Calculated properties

manganese(II) metasilicate in R-3, rhombohedral, (0001) biaxial strain, ε = -0.8%
functional: HISS
cell volume per atom: 9 A^3/atom
measured: unstrained MnSiO3 (P-1): volume = 11.60 Å³/atom (diffraction)

Pt2CuGa in Fm-3m
functional: r2SCAN
cell volume per atom: 14 A^3/atom

strontium zincate in R-3m, rhombohedral, (0001) biaxial strain, ε = -1.2%
functional: SevenNet-0 (machine-learned potential)
cell volume per atom: 19 A^3/atom
measured: unstrained SrZnO2 (Pnma): volume = 13.90 Å³/atom (diffraction)

CaInSeS in R3m
functional: PBEsol
cell volume per atom: 24 A^3/atom

MgCdZn<sub>2</sub>Te<sub>3</sub>S in Cm, monoclinic
functional: LDA
cell volume per atom: 28 A^3/atom

V<sub>2</sub>Co<sub>3</sub>Ni in Cmmm, orthorhombic
functional: LDA
cell volume per atom: 10 A^3/atom

BeGaAlSe4 in I-4
functional: HSE06
cell volume per atom: 23 A^3/atom

BaAs<sub>2</sub> in P2<sub>1</sub>/m, monoclinic
functional: PET-OMat-S (machine-learned potential)
cell volume per atom: 30 A^3/atom
measured: BaAs2 (Pc): volume = 28.99 Å³/atom (diffraction)